Computed values

According to DFT-r2SCAN, AlB2-type VB2 [P6/mmm] has a volume of 7.8 Å³ per atom. Measurements on it find a volume of 7.82 Å³/atom (diffraction).
At the DFT-PBEsol level, a neutral Si vacancy (site 3 of 4) in trigonal GeSi4C4Sn [P3m1] (30-site supercell) shows a DOS within ~0.4 eV of EF of 0.189 states/eV per atom.
At the DFT-PBEsol level, a neutral Al antisite on the Ga site in trigonal Ga2BAl3N6 [P31m] (36-site supercell) shows a mean outward NN displacement Δr around the defect of -0.047 Å and a largest displacement of a host atom of 0.056 Å.
At the DFT-PBEsol level, a neutral Ba interstitial in BaHg2Si2Se7 [Pc] (24-atom cell) shows a largest displacement of a host atom of 4.519 Å.
At the LAK level, wurtzite AlN [P63mc] (remark: doubtful: it includes the strain energy of another functional's geometry) shows a formation energy of -1.61 eV/atom. When it is measured, the formation enthalpy is -318 kJ/mol (hexagonal, 298 K).
According to DFT-r2SCAN, neutral interstitial O in tetragonal ZnCr2O4 [I41/amd] (28-site supercell) has a largest displacement of a host atom of 0.683 Å.
At the DFT-PBE level, a (10-10) slab of delta-Al3Ni2 (3.5 Å thick layer) shows a DOS within ~0.2 eV of EF of 0.704 states/eV per atom.
According to DFT-PBEsol, orthorhombic MgZn2O3 [Cmc21] has a calculated largest Eg near the Fermi energy of 1.403 eV and a calculated gap between the highest occupied and lowest unoccupied levels of 1.403 eV. Experimentally, MgZn2O3 (alloy, P63mc) has a band gap of 3.99 eV (film, optical transmission).
At the DFT-PBE level, monoclinic TaNb5N10 [Cm] (remark: doubtful: it includes the strain energy of another functional's geometry) shows a formation energy referenced to the Cmcm phases of Ta3N5 and Nb3N5 of 0.705 meV/atom.
According to HSE06@PBE, the (110) surface of AgInTe2 [I-42d] (7.0 Å film) has an ionization potential of 5.74 eV.
According to DFT (LDA), substitutional Sb on the Te site in trigonal Sn2S2SeTe [P3m1] (1 out of 4) has a DOS within ~0.4 eV of EF of 0.252 states/eV per atom.
At the MACE-MPA-0 (machine-learned potential) level, an atomically thin sheet of Ta3Se5S (remark: doubtful: the cell and its end members may not have kept one structure) shows a mixing enthalpy ΔH_mix with respect to TaS2 and TaSe2 in the same 2D structure of -1.834 meV/atom.
According to DFT-PBE, substitutional In on the Al site (12-fold site) in orthorhombic IrCuAl2 [Cmme] (+1.2% biaxial strain in the (010) plane (indexed on the ordered cell), 1 in 16) has a DOS within ~0.4 eV of EF of 0.089 states/eV per atom.
At the DFT (LDA) level, a (100) slab of tetragonal Sc3AlN4 [I4/mmm] (11.0 Å thick layer) shows a conduction band minimum below the vacuum level of 3.67 eV.
At the DFT-PBE level, fluorite MgF2 [Fm-3m] shows a volume of 10.4 Å³ per atom. In the lab, MgF2 (P42/mnm) shows a volume of 10.88 Å³/atom (diffraction).
According to HSE06@PBE, a (11-20) slab of trigonal GaAlAs2 [P3m1] (12.0 Å thick layer) has a conduction band minimum below the vacuum level of 3.73 eV.
According to PW91, the (110) surface of HfZrC2 [P4/mmm] (4.7 Å film) has an E_vac − EF of 2.83 eV.
According to DFT-PBEsol, the (010) surface of Ga2AlP2As [Cm] (7.8 Å film) has a calculated direct gap Eg,dir of 1.292 eV.
At the DFT-PBEsol level, orthorhombic Ta2VW3 [Cmmm] shows a DOS within ~0.2 eV of EF of 0.757 states/eV per atom.
According to DFT-PBE, a (100) slab of orthorhombic Ge5Si [Imm2] (H-capped slab of thickness 6.1 Å) has a conduction band minimum below the vacuum level of 3.41 eV.
At the DFT-PBEsol level, a (110) slab of orthorhombic Co3Pd [Pmmm] (4.1 Å thick layer) shows a nearest-neighbor distance averaged over all atoms of 2.393 Å, a z_max − z_min of the slab's atomic positions of 2.252 Å and a shortest interatomic distance of 2.336 Å.
At the HSEsol level, substitutional Sb on the Mg site in trigonal MgCdTe2 [P3m1] (1 out of 9) (remark: doubtful) shows a total magnetization of the cell of 1 μ_B.
At the PW91 level, half-Heusler DyNiSb shows a magnetic moment per atom of 1.69 μB per atom.
According to DFT-PBEsol, a neutral B vacancy in tetragonal B2Te5 [I4/m] (28-atom supercell, Te-rich conditions) has an energy of formation of 1.24 eV.